* monoclinic CsBa2SnS4Cl (P21/c, #14), structure relaxed with r2SCAN+rVV10: HSE06 with spin-orbit coupling calculated least direct gap 3.73 eV
* hexagonal Ti2AlN (P63/mmc, #194): B3LYP volume 13.2 Å³ per atom
* hexagonal Laves phase NbFe2: BEEF-vdW, with its ensemble's spread energy of formation -0.09 eV per atom [observed: formation enthalpy = -11.1 kcal/mol (298 K)]
* rutile manganese difluoride (P42/mnm, #136), structure relaxed with r2SCAN+rVV10: DFT-HSE06 (remark: on the structure from r²SCAN+rVV10, of the electrons alone, at long wavelengths) refractive index 1.52, birefringence 0.0256 [observed: refractive index = 1.4 (single crystal, at 6000 nm), size of the birefringence = 0.029 (at 632 nm)]
* trigonal cesium nitrate: vdW-DF-cx lattice constant a 10.880 Å, lattice constant c 7.698 Å [observed: a = 10.95, c = 7.716 Å (II (trigonal), 298 K)]
* LiGaSe2 (Pna21): BLYP volume 25.4 Å³ per atom [observed: volume = 22.98 Å³/atom (diffraction)]
* half-Heusler titanium nickel tin: HSEsol Debye temperature 428 K [observed: Debye temperature = 417 K (calorimetric, low-temperature specific heat)]
* CaGa2O4 (Pna21): B3LYP static permittivity 10.8 [observed: CaGa2O4 (phase not stated): static permittivity = 10.6 (ceramic, microwave frequency, sintered at 1275 C)]
* orthorhombic EuZnGeS4 (Fddd, #70): DFT (LDA) volume 20.7 Å³ per atom [observed: volume = 23.04 Å³/atom (296 K, diffraction)]
* Mo2N (I41/amd): PBE+D3 bulk modulus 317 GPa [observed: Mo2N (phase not stated): bulk modulus = 301 GPa]
* LaVO4 (P21/c): PET-MAD, harmonic, on a structure that the potential relaxed and DFT didn't (remark: without LO-TO splitting) top optical phonon 844 cm⁻¹ [observed: highest zone-centre phonon = 882 cm⁻¹ (single crystal, polarized Raman)]
* Heusler Ni2HfGa: OFR2 net moment 0.00 μB per atom
* defect chalcopyrite ZnGa2Se4 (I-4): DFT (LDA) lattice constant a 5.433 Å, lattice constant c 10.746 Å [observed: a = 5.496, c = 10.99 Å (thiogallate)]
* orthorhombic La3LuSe6 (Pnnm, #58), structure relaxed with r2SCAN+rVV10: CAM-B3LYP calculated least direct gap 3.66 eV [observed: band gap = 1.26 eV (powder, diffuse reflectance)]
* rhombohedral thallium bismuth telluride (TlBiTe2) (R-3m, #166): r²SCAN0 calculated band gap 1.48 eV
* orthorhombic BaBr2 (Pnma), on the r2SCAN+rVV10 structure: QSGW with the vertex calculated band gap 7.25 eV
* scheelite-type zirconium germanate: BEEF-vdW volume 10.8 Å³ per atom [observed: volume = 10.41 Å³/atom (diffraction)]
* halite (table salt): r²SCAN+D4 bulk modulus 28 GPa [observed: bulk modulus = 25.2 GPa (halite)]
* monoclinic Ga4SnS7 (Pc, #7), based on the r2SCAN crystal structure: HISS calculated band gap 3.66 eV [observed: band gap = 3.1 eV]
* La2S3 (Pnma): r²SCAN+D4 calculated least direct gap 1.32 eV [observed: La2S3 (γ, Th3P4-defect structure, I-43d): optical gap = 2.8 eV]
* tetragonal Hf3Si2 (P4/mbm, #127): PBE+D3 volume 17.6 Å³ per atom
* Ru2Ge3 (P-4c2): revPBE+D3 calculated band gap 0.31 eV [observed: band gap = 0.34 eV (tetragonal (high-temperature), high-temperature phase, from resistivity, resistivity vs temperature)]
* rock-salt silver monofluoride (Fm-3m, #225): r²SCAN+rVV10 (remark: the same as its TO mode, since it is a metal in this method) LO phonon at Γ 206 cm⁻¹ [observed: zone-centre LO phonon = 9.6 THz (NaCl structure)]
* chalcopyrite zinc germanium arsenide (I-42d, #122): HSE06+D3 calculated band gap 1.27 eV [observed: band gap = 1.15 eV (chalcopyrite, 300 K)]
* Li2WO3(TeO3) (P21/c), on the r2SCAN structure: G₀W₀@r²SCAN calculated band gap 5.79 eV
* monoclinic dibismuth trimolybdenum dodecaoxide (Bi2Mo3O12) (P21/c, #14): HSE06, corrected for spin-orbit coupling energy of formation -1.66 eV per atom
* C14 TaFe2: DFT (LDA) lattice constant a 4.660 Å, lattice constant c 7.635 Å [observed: a = 4.8, c = 7.84 Å (MgZn2 type (C14))]
* Ag3PO4 (P-43n): optB86b-vdW volume 13.7 Å³ per atom [observed: volume = 13.68 Å³/atom (diffraction)]
* forsterite (Mg2SiO4) (Pnma): r²SCAN+D3 isotropic shear modulus 86.7 GPa, isotropic Young's modulus 215 GPa, isotropic Poisson's ratio 0.237, elastic constant C11 212 GPa, elastic constant C12 75.8 GPa, elastic constant C13 72.3 GPa [observed: shear modulus = 81.6 GPa (300 K, isotropic average), Young's modulus = 201 GPa (orthorhombic, polycrystal, 293 K), Poisson's ratio = 0.242 (forsterite)]
* powellite (calcium molybdate): r²SCAN+D3 static permittivity 10.8 [observed: static permittivity = 9.5 (ceramic, microwave frequency, sintered with Y2O3-Li2O aid)]
* B2 ScAg (Pm-3m, #221), based on the r2SCAN crystal structure: RPA energy of formation -0.24 eV per atom [observed: formation enthalpy = -52.5 kJ/mol]
* 2H-tungsten diselenide: DFT-PBEsol (remark: without LO-TO splitting) top optical phonon 306 cm⁻¹ [observed: highest zone-centre phonon = 310 cm⁻¹ (resonant Raman scattering)]